DFT results

CeMnO3 perovskite (Pnma) was studied in r2SCAN+U, where its volume equals 12.2 Å³/atom.
Within r2SCAN, Ta2NbO8 (P-1) is found to have a volume of 13.3 Å³/atom.
In5C3 (Pma2) was studied in r2SCAN, where its volume equals 20.3 Å³/atom.
Within r2SCAN, FeS (P2/c) is found to have a volume of 19.7 Å³/atom. Measurements on FeS (P-62c) find a volume of 15.09 Å³/atom (diffraction).
Within r2SCAN, ScFe (C2/m) is found to have a volume of 17.0 Å³/atom.
Within r2SCAN+rVV10, BiZn2RhO5 (Cmmm) is found to have a volume of 12.3 Å³/atom.
Within r2SCAN+rVV10, Li2YbGeTe4 (I-42m) is found to have a volume of 28.3 Å³/atom.
Li3Cd4VS8 (P-4) was studied in r2SCAN, where its volume equals 23.0 Å³/atom.
LaBiRuO5 (Pbcn) was studied in r2SCAN+rVV10, where its volume equals 13.0 Å³/atom.
Ti3AuSb5 (P4/mbm) was studied in r2SCAN+rVV10, where its volume equals 21.1 Å³/atom.
In5Si2 (P3m1) was studied in r2SCAN, where its volume equals 25.3 Å³/atom.
Within r2SCAN, Li5Ni3N3 (P-62m) is found to have a volume of 11.4 Å³/atom.
Within r2SCAN+U, Ni2Sc2O5 (P-3) is found to have a volume of 10.7 Å³/atom.
Hf4Fe7Co (P-3m1) was studied in r2SCAN, where its volume equals 14.5 Å³/atom.
SnMo2Se5 (P-1) was studied in r2SCAN+rVV10, where its volume equals 22.5 Å³/atom.
Fe4In2O9 (R-3c) was studied in r2SCAN+U, where its volume equals 11.4 Å³/atom.
Within revTPSS, FeSi-type CoSi is found to have a volume of 10.5 Å³/atom.
ErZrSbO5 (Pbcn) (no spin) was studied in r2SCAN+rVV10, where its volume equals 13.5 Å³/atom.
Within r2SCAN, TiMo6Co (R-3m) is found to have a volume of 15.1 Å³/atom.
Fe2GeO5 (Ima2) was studied in HSE06, where its volume equals 15.7 Å³/atom.
Sc2Te2Se (Fdd2) was studied in r2SCAN+rVV10, where its volume equals 27.8 Å³/atom.
SrPrCuSe3 (Pnma) was studied in r2SCAN+rVV10, where its volume equals 25.6 Å³/atom.
BaPd2Si2 (C2/c) (non-spin-polarized) was studied in r2SCAN, where its volume equals 21.6 Å³/atom.
FeNiSi (F-43m) was studied in r2SCAN, where its volume equals 13.4 Å³/atom.
SrMg2Sb2 (P-3m1) was studied in r2SCAN, where its volume equals 30.4 Å³/atom. Experimentally, SrMg2Sb2 (P-3m1) has a volume of 29.96 Å³/atom (diffraction).
Within r2SCAN+U, Mn2Sc2SiF6 (Fd-3m) is found to have a volume of 16.1 Å³/atom.
Within r2SCAN+rVV10, SiO2(NO2)(NO3) (R-3m) is found to have a volume of 12.2 Å³/atom.
Within r2SCAN, SrCaFe2As3P (Pm) is found to have a volume of 20.6 Å³/atom.
Within r2SCAN, Cu2Ga (P21/m) (non-spin-polarized) is found to have a volume of 12.5 Å³/atom.
Within r2SCAN+rVV10, In5Se (P321) (non-spin-polarized) is found to have a volume of 27.3 Å³/atom.
KCu2Cl4F (P-1) was studied in r2SCAN, where its volume equals 22.8 Å³/atom.
Within r2SCAN, CoPd6PtSi4 (P-62m) is found to have a volume of 14.0 Å³/atom.